Computed values

Task: estimate the optPBE-vdW result for GeSb4Se7 (P-3m1) (+1.5% shear strain between [1-100] and [0001]).
Answer: energy relative to the unstrained structure 0.366 meV per atom and shear stress 0.286 GPa

Q: What does HSE06+D3(BJ) give for Mo$_{3}$S$_{3}$Se$_{2}$Te (Cm)?
A: The lowest zone-center optical phonon frequency (negative if imaginary) is 104.5 cm^-1.

Task: estimate the GGA-PBEsol result for MgZn$_{5}$Te$_{6}$ (P3m1) (-0.8% biaxial strain in the (10-10) plane) (remark: without LO-TO splitting).
Answer: highest-frequency Γ mode without LO–TO splitting 292 cm^-1

Q: What does GLLB-SC give for BaPbSe$_{2}$ (R$\bar{3}$m)?
A: The effective mass of electrons is 0.28 m_0.

Q: What does LAK give for CsKPdCl4 (Pmmm) (remark: doubtful)?
A: The hole eff. mass (directional harmonic avg.) is 3.227 m_0.

Q: What does GFN1-xTB (tight binding) give for B1 InP (-1% biaxial strain in the (110) plane) (remark: without LO-TO splitting)?
A: The highest-frequency Γ mode without LO–TO splitting is 259 cm^-1.
In the lab, unstrained InP (zinc blende, F-43m) shows a highest zone-centre phonon of 302 cm⁻¹ (confocal micro-Raman).

Q: What does GGA-PBEsol give for LiZnGe (F$\bar{4}$3m)?
A: The θ$_{D}$ from the mean sound velocity is 134.9 K.

Q: What does rigid-ion Morse (force field) give for SrSnO$_{3}$ (R$\bar{3}$c)?
A: The average volume per atom is 13.4 Å^3/atom.
As measured, SrSnO3 (Pnma) has a volume of 13.13 Å³/atom (diffraction).

Q: What does PBE0 give for Cd$_{2}$Zn$_{3}$O$_{5}$ (R3m)?
A: The calculated band gap is 2.16 eV.
When Cd0.4Zn0.6O (alloy, wurtzite, P63mc) is measured, the optical gap is 2.95 eV (direct, electrodeposited polycrystalline film, optical transmission).

Q: What does GGA-PBEsol give for CaCuTeF (P4/nmm) (+0.75% biaxial strain in the (001) plane)?
A: The lowest zone-center optical phonon frequency (negative if imaginary) is 37.95 cm^-1.

Task: estimate the GGA-PBEsol result for Zr$_{2}$MgAl (Pmmm).
Answer: Voigt-Reuss-Hill Poisson ratio ν$_{VRH}$ 0.302, longitudinal wave speed c$_{L}$ in a polycrystal 5.415 km/s, transverse wave speed c$_{T}$ in a polycrystalline solid 2.885 km/s and θ$_{D}$ from the mean sound velocity 353.8 K

Q: What does HSE give for Sc$_{6}$InBi$_{2}$S$_{3}$ (C2/m) (on the lattice of Sc6InGa2S3)?
A: The calculated band gap is 0.00 eV.

Task: estimate the HSE result for NaLaVO$_{4}$ (P4/nmm) (remark: not the ground state).
Answer: magnetization M 0.14 μB per atom

Task: estimate the optPBE-vdW result for Mo$_{4}$InGeC$_{2}$ (P$\bar{6}$m2).
Answer: electronic density of states near the Fermi level (within about 0.2 eV) 0.556 states/eV per atom

Task: estimate the r²SCAN result for YAlB (Cmcm).
Answer: electron-phonon interaction constant lambda 0.491 and electronic MFP λ$_{e}$ (T = 300 K) 5.761 nm

Q: What does GGA-PBEsol give for GaAl$_{2}$P$_{3}$ (Imm2) (+3% biaxial strain in the (001) plane)?
A: The calculated minimum direct energy gap is 1.803 eV.

Task: estimate the GGA-PBEsol result for LiScIrAs (F$\bar{4}$3m).
Answer: Voigt-Reuss-Hill Poisson ratio ν$_{VRH}$ 0.315, longitudinal wave speed c$_{L}$ in a polycrystal 4.787 km/s, transverse wave speed c$_{T}$ in a polycrystalline solid 2.490 km/s and θ$_{D}$ from the mean sound velocity 339.0 K

Task: estimate the r²SCAN result for Ag$_{2}$Al$_{2}$S$_{2}$TeSe (P1).
Answer: average volume per atom 24.2 Å^3/atom

Q: What does r²SCAN give for MgCd3Zn3S7 (R3m)?
A: The E$_{f}$ is -0.99 eV atom⁻¹.

Q: What does PET-MAD-S 1.6 (machine-learned potential) give for W2Ru6AlGa3 (I4mm)?
A: The G$_{H}$ is 90.72 GPa, the modulus of elasticity (Hill average) is 237.9 GPa, the frequency of the highest optical mode at Γ in the computed cell is 328.1 cm^-1, the Voigt-Reuss-Hill Poisson ratio ν$_{VRH}$ is 0.311, the longitudinal wave speed c$_{L}$ in a polycrystal is 5.244 km/s and the transverse wave speed c$_{T}$ in a polycrystalline solid is 2.744 km/s.

Q: What does r²SCAN give for Ba$_{2}$GaO$_{3}$Cl (P4/nmm)?
A: The density is 5.718 g/cm3, the average nearest-neighbor distance is 2.334 Å, the a is 4.021 Å, the unit-cell parameter c is 15.37 Å and the mean Ga-site bond distance (CN = 5) is 2.008 Å.

Q: What does GGA-PBEsol give for WNb$_{6}$Pd (I4/mmm)?
A: The average volume per atom is 16.9 Å^3/atom.

Task: estimate the r²SCAN result for YSc5AlN7 (R3m) (-3% uniaxial strain along [1-100]).
Answer: energy relative to the unstrained structure 12.06 meV per atom and uniaxial stress σ (positive in tension) -11.51 GPa

Task: estimate the PET-OMAD-S (machine-learned potential) result for CaY$_{3}$Pt$_{4}$Mg$_{2}$ (C2).
Answer: lowest zone-center optical phonon frequency (negative if imaginary) 66.46 cm^-1